DFT results

CaSn₂O₅ (space group Pbam, no. 55) by r2SCAN with independent particles and HSE06's gap, where absorption reaches 1 per μm (remark: by direct transitions alone, 0.26 eV above the indirect gap) -> photon energy at which the absorption coefficient reaches 1 μm⁻¹ 4.23 eV
calcium ferrite-type strontium scandate by DFT (r2SCAN) -> G 90 GPa, Young's modulus 227 GPa
CrMnB₂ (space group Amm2, no. 38) by DFT (PBEsol) -> volume 8.1 Å^3/atom
α-lithium oxide by HSE06, on the structure from r2SCAN+rVV10 -> ion-clamped dielectric constant from the HSE06 hybrid functional 2.69 [experiment: electronic permittivity = 2.68 (infrared reflectivity)]
Li₄V₇O₁₂ (space group P2₁, no. 4) by r2SCAN+U -> incompressibility 151 GPa
VCoSb (space group F-43m) by DFT (r2SCAN) -> median-to-maximum ratio of the plasma frequencies along the three principal axes 1, flat-surface absorptance averaged over the solar spectrum 53 %, visible light transmittance of a film 10 nm thick 22 %, −ε1/ε2 at 633 nm 0.00, reflectance R at λ = 633 nm 48 %, difference in reflectivity between polarization directions at a wavelength of 633 nm 0 points
Sr₃CaAu (space group Cm, no. 8) by DFT (r2SCAN) -> incompressibility 17 GPa
V₄MoMn (space group P4/mmm, no. 123) by r2SCAN+DMFT at 600 K with a fixed double counting (remark: with mostly assumed scattering) -> electronic thermal conductivity κe in the paramagnetic state at 600 K from DMFT 72.6 W m⁻¹ K⁻¹
Ba₂MnSe₃ (space group Pnma, no. 62) by r2SCAN+rVV10 -> volume 30.0 Å^3/atom [experiment: volume = 30.18 Å³/atom (diffraction)]
MgGa₂GeN₄ (space group Pmn2₁, no. 31) by hybrid DFT (HSE06) -> net spin moment 0.00 μB per atom
Sc2MoO6 (space group P42/mnm) by r2SCAN's bands fitted to HSE06's (with spin-orbit coupling) -> SOC-included HSE06 gap of the input bands 3.14 eV
svabite (calcium arsenate fluoride) by DFT (r2SCAN) -> volume 13.5 Å^3/atom [experiment: Ca5(AsO4)3F (P-1): volume = 13.46 Å³/atom (diffraction)]
Sc6AsSe5 (space group C2/m) by DFT (r2SCAN) -> volume 20.5 Å^3/atom
YFeSi (space group P4/nmm, no. 129) by DFT (r2SCAN) -> G 59 GPa, Young's modulus 146 GPa
SrV₄O₁₀ (space group P-1, no. 2) by r2SCAN+U -> G 46 GPa, Young's modulus 119 GPa
AgCr(SO4)2 (space group C2/m) by r2SCAN+U -> G 28 GPa, Young's modulus 71 GPa
MgIn₂SnAs₄ (space group I-42m, no. 121) by HSEsol -> net spin moment 0.00 μB per atom
Na₂Zn₂Se₃ (space group C2/c, no. 15) by hybrid DFT (HSE06) -> ΔHf -1.01 eV/atom
CaRh₂O₄ (space group Pnma, no. 62) by PBE0 -> ΔHf -1.64 eV/atom
FeTi₂(PO₄)₃ (space group R-3c, no. 167) by r2SCAN+U -> crystallographic density Dx 3.28 g/cm³, ΔE vs. competing phases 12 meV/atom
chalcopyrite magnesium silicon arsenide (space group I-42d, no. 122) by Boltzmann equation in the hybrid HSE06 -> relative coherence contribution to the lattice thermal conductivity at 300 K (HSE06) 0.63 %, ratio of κL along the most conductive direction to that along the least conductive at 300 K (Boltzmann transport, HSE06) 1.00, HSE06 Boltzmann-transport lattice thermal conductivity κl along the poorest-conducting direction at 300 K 19.94 W m⁻¹ K⁻¹, mode-averaged phonon linewidth normalized by frequency at 300 K with the HSE06 hybrid functional 0.5 %, mean phonon thermal conductivity at 300 K from Boltzmann transport with the HSE06 hybrid functional 19.97 W m⁻¹ K⁻¹
Ti₆O₂N (space group P-31m, no. 162) by DFT (r2SCAN) -> ΔHf -1.79 eV/atom
ThRu₂P₂ (space group Pnma, no. 62) by HSE06+D3 -> net spin moment 0.00 μB per atom
ZnIn₄P₄S (space group R3m, no. 160), carriers: holes by hybrid DFT (HSE06) -> mh* in the lightest direction (HSE06) 0.45 m_e, HSE06-calculated hole mass mh along the highest-mass direction 38.21 m_e, assured hole density-of-states effective mass (HSE06) 0.78 m_e, hole Fermi surface complexity factor (HSE06) 1.2, assured HSE06 complexity factor for holes 1.2, HSE06 minimum direct VB1–VB2 splitting near the VBM 0.08 eV